First-principles data

| formula | symmetry | system | functional | remark | result | expt. |
|---|---|---|---|---|---|---|
| NaHf4PtPb2 | I4/mcm | - | DFT (r2SCAN) | - | density 12.80 g/cm³; cohesive energy 5.08 eV/atom; states at Fermi level 0.47 per eV per atom | - |
| Ge, doped with 10^17.2 cm⁻³ Ga and 10^19 cm⁻³ Sb, grown at 450 °C | - | - | VASP (PBEsol with hybrid band edges) | - | log10 of the holes per cm³ 7.978; log10 of the solubility per cm³ 20.22 | - |
| C in Al45In3N48 at +1% strain | - | - | VASP (PBEsol, Makov-Payne) | - | (+/−) depth 0.815 eV; correlation energy U 0.805 eV | - |
| V2ZnGaN | P3m1 | - | DFT (r2SCAN) | - | largest atomic moment 0.82 μB; magnetisation 0.00 T; size of the spin polarisation at Fermi level 0.0 %; lead of parallel spins over the best other order -21 meV per magnetic atom | - |
| K2NaScF6 doped with trivalent chromium | - | - | VASP and PySCF (embedded CASSCF) | - | ²E level 2.444 eV; Stokes shift of ⁴T2 0.322 eV; emission energy 1.481 eV | - |
| Mg2Zr4C5 | P-3m1 | - | DFT (r2SCAN) | - | magnetic moment 0.00 μB/atom | - |
| AcAlO3 | Pm-3m | - | GW (G0W0@r2SCAN) | - | theoretical band gap 6.24 eV | - |
| Y4Te3S4 | C2/m | - | hybrid DFT (HSE06) | - | theoretical least direct gap 1.65 eV | - |
| Ta-doped WS2 (10^20.6 cm⁻³) grown at 600 °C with an anion share of 0.1 | - | - | VASP (PBEsol with hybrid band edges) | - | log10 of the holes per cm³ 20.60; log10 of the compensating charge per cm³ 12.31; supersaturation 0.280 eV | - |
| GeO2 doped to 10^16 cm⁻³ with nitrogen, grown at 1300 °C in 10^0 bar of hydrogen with the anion chemical potential a fraction 1 of the way from the anion-poor to the anion-rich limit, and subsequently annealed at 1000 °C | - | - | VASP (PBEsol with hybrid band edges) | hydrogen from H2 or its compound with the anion, whichever gives it the lower chemical potential | acceptor level 2.67 eV | - |
| CaCuP | P63/mmc | (10-12) surface | r2SCAN+rVV10 | - | surface energy 1.17 J/m2 | - |
| Nd2ZrC2Se | P63/mmc | - | DFT (r2SCAN) | - | bulk modulus 122 GPa | - |
| AcRhAlSi2 | I4mm | - | DFT (r2SCAN) | - | magnetic moment 0.00 μB/atom | - |
| chalcopyrite CdGeAs2 | - | - | HSE06+D3 | - | magnetic moment 0.00 μB/atom | - |
| Zr2ON2 | Iba2 | - | DFT (r2SCAN) | - | formation energy -2.40 eV/atom | - |
| RhSeI | P63mc | - | vdW-DF3-opt2 | - | density 7.06 g/cm³; energy above competing phases 59 meV/atom; states at Fermi level 0.07 per eV per atom | - |
| NaYPo2 | I41/amd | - | r2SCAN+rVV10 | - | formation energy -1.25 eV/atom | - |
| ScRh3C | Pm-3m | - | DFT (r2SCAN) | - | volume 13.5 Å³/atom | - |
| Mg3(BO3)2 | R-3c | - | DFT (r2SCAN) | - | volume 9.2 Å³/atom | Mg3(BO3)2 (Pnnm): volume 9.29 Å³/atom (diffraction) |
| NH4Ge3O4(BO4) | P-1 | - | hybrid DFT (HSE06) | - | theoretical band gap 5.30 eV | - |
| solid solution of 5 mol% WS2 in MoS2, Ta-doped at a level of 10^20.6 cm⁻³, grown under hydrogen (10^−4 bar, 900 °C, anion share 0.85) and thermally annealed at 675 °C | - | - | Our DFT code (r2SCAN) | hydrogen from H2 or its compound with the anion, whichever gives it the lower chemical potential | log10 of the holes per cm³ 20.60; log10 of the solubility per cm³ 20.74; supersaturation -0.0980 eV | - |
| Sr2RuH6 | Fm-3m | - | hybrid DFT (HSE06) | - | theoretical band gap 3.64 eV | - |
| CrGeTe2 | P4/mmm | - | hybrid DFT (HSE06) | - | density 6.37 g/cm³ | - |
| Li3BiS4 | P63/mmc | - | hybrid DFT (HSE06) | - | theoretical least direct gap 1.94 eV | - |